Within mBEEF, BeHg2Zn2Se5 (I-4m2) is found to have a formation energy of -0.51 eV/atom.
Within r2SCAN, SrPdGe3 (I4mm) (at 5 GPa) (remark: doubtful) is found to have a density of states within about 0.2 eV of the Fermi level of 0.338 states/eV per atom.
PNO₂F₆ (C2/m, monoclinic) was studied in LDA, where its computed smallest direct gap equals 3.906 eV.
TaRhCoZn intermetallic (I4̄m2, tetragonal) (at 20 GPa) was studied in HSE06, where its lowest optical phonon at the zone centre (negative if imaginary) equals 170.7 cm⁻¹.
Within PBEsol, the zirconium cobalt silicide Zr₂CoSi₂ (C2/m, monoclinic) (-0.8% uniaxial strain along [010]) is found to have a lowest optical phonon at the zone centre (negative if imaginary) of 122.6 cm⁻¹.
Within PBEsol, the gallium aluminum antimonide Ga₂AlSb₃ (Pmm2, orthorhombic) is found to have a computed band gap of 0.38 eV.
Within mBEEF, the hafnium sulfide Hf₂S (P6₃/mmc, hexagonal) (+2.4% biaxial strain in the (10-10) plane, other dimensions held) (remark: doubtful) is found to have a density of states within about 0.2 eV of the Fermi level of 0.488 states/eV per atom.
the lithium copper titanium telluride LiCu₃TiTe₄ (P4̄3m, cubic) was studied in PET-MAD-S 1.6 (machine-learned potential) (remark: without LO-TO splitting), where its highest zone-center phonon frequency equals 311 cm-1.
Within PET-OMat-S (machine-learned potential), Mg₂Cd₄Se₅Te (P3m1, trigonal) is found to have a bulk modulus of 43 GPa.
Na₄AuHCl₂ (P2/m, monoclinic) was studied in MACE-MPA-0 (machine-learned potential), where its bulk modulus equals 21 GPa.
Within MS1, LaMg2Cu2 (I4/mmm) (remark: doubtful: the cell isn't fully relaxed) is found to have a computed band gap of 0.00 eV.
Within HSE06, BaCu₂SiSe₂Te₂ (C2, monoclinic) is found to have a computed band gap of 1.86 eV.
the rhodium bismuth selenide RhBiSe (P2₁3, cubic) was studied in LDA, where its computed smallest direct gap equals 0.664 eV.
Within r2SCAN, Ti₃MoC₃N (Amm2, orthorhombic) is found to have a formation energy of -1.04 eV/atom.
K2TiO3 (Imm2) was studied in PBEsol, where its lowest optical phonon at the zone centre (negative if imaginary) equals 117.1 cm⁻¹, its mean electronic relative permittivity equals 3.456, its mean lattice thermal conductivity at 300 K equals 4.063 W/(m K), its mean lattice thermal conductivity at 300 K with a single isotope of each element equals 4.075 W/(m K) and its long-wavelength refractive index (mean over directions) equals 1.859.
1T-SnSe2 (P-3m1) was studied in rVV10 (remark: doubtful: it relaxed to a cell whose proportions differ from the given one's by over 8%), where its computed band gap equals 0.14 eV. As measured, it has a band gap of 1.02 eV.
Within HISS, WMo₂ intermetallic (P4/nmm, tetragonal) (on the lattice of TaMo2) is found to have a density of states within about 0.2 eV of the Fermi level of 0.409 states/eV per atom.
Ga2Al2PN3 (P3m1) was studied in PBEsol, where its formation energy equals -0.60 eV/atom.
ScPt₂Zn₃ intermetallic (P6/mmm, hexagonal) (+1% biaxial strain in the (0001) plane, other dimensions held) was studied in HISS, where its density of states within about 0.2 eV of the Fermi level equals 0.488 states/eV per atom, its energy relative to the unstrained cell equals 2.902 meV/atom and its mean in-plane stress, positive in tension equals 2.831 GPa.
Within PBEsol, Al₃BP₃Sb (Pmm2, orthorhombic) (on the lattice of Al3BP3As) is found to have a computed band gap of 0.00 eV.
Within N12, the titanium tungsten tantalum carbide TiWTaC₃ (P3m1, trigonal) is found to have a density of states within about 0.2 eV of the Fermi level of 0.352 states/eV per atom.
Within r2SCAN, Ta2SiB (P63/mmc) (on the lattice of Ta2GaB) is found to have a mean distance to the nearest neighbour of 2.387 Å and a mean distance from the Si site to its 12 nearest neighbours of 2.973 Å.
the sodium lanthanum vanadium oxide NaLaVO₄ (P4/nmm, tetragonal) (-1.5% uniaxial strain along [001]) was studied in SevenNet-0 (machine-learned potential) (remark: not the ground state), where its energy relative to the unstrained cell equals 0.614 meV/atom and its uniaxial stress, positive in tension equals -0.950 GPa.
the barium platinum oxide Ba₃PtO₄ (I4/mmm, tetragonal) (+1% biaxial strain in the (001) plane, other dimensions held) was studied in r2SCAN, where its mean distance to the nearest neighbour equals 2.326 Å, its shortest distance from Pt to its first shell of neighbours equals 2.057 Å and its longest distance from Pt to its first shell of neighbours equals 2.057 Å.
Within vdW-DF-cx, SnCu intermetallic (Cmcm, orthorhombic) is found to have a density of states within about 0.2 eV of the Fermi level of 0.370 states/eV per atom, a mean Fermi velocity of 10.12 10⁵ m/s and an energy relative to the P63/mmc structure of 45.72 meV/atom.
Within GFN1-xTB (tight binding), rhombohedral graphite (C) is found to have a volume of 8.6 Å³/atom. Experimentally, C (R-3m) has a volume of 8.74 Å³/atom (diffraction).
Ti₆N₂O (P3̄1m, trigonal) was studied in r2SCAN, where its volume equals 12.3 Å³/atom.
the scandium gold nickel boride ScAu₂NiB (P4/mmm, tetragonal) was studied in r2SCAN, where its density equals 11.19 g/cm³, its mean distance to the nearest neighbour equals 2.258 Å, its lattice constant a equals 4.347 Å, its lattice constant c equals 3.991 Å and its mean distance from the Au site to its 2 nearest neighbours equals 2.174 Å.
Within PET-OMAD-S (machine-learned potential), Pb₆Se₅Te (C2/m, monoclinic) is found to have a lowest optical phonon at the zone centre (negative if imaginary) of 29.48 cm⁻¹.
the bismuth aluminum selenide BiAlSe₃ (R3m, rhombohedral) was studied in HSE06+D3(BJ), where its computed band gap equals 0.83 eV.
Within bond-order (force field), wurtzite CdSe (-1% biaxial strain in the (11-20) plane) is found to have a volume of 27.4 Å³/atom. In experiments on unstrained CdSe (P63mc), the volume is 28.05 Å³/atom (diffraction).
Within HSE06, the tantalum silicide Ta₂Si (I4/mcm, tetragonal) (+3% biaxial strain in the (001) plane) is found to have a density of states within about 0.2 eV of the Fermi level of 0.360 states/eV per atom, an energy relative to the unstrained cell of 35.46 meV/atom and a mean in-plane stress, positive in tension of 12.02 GPa.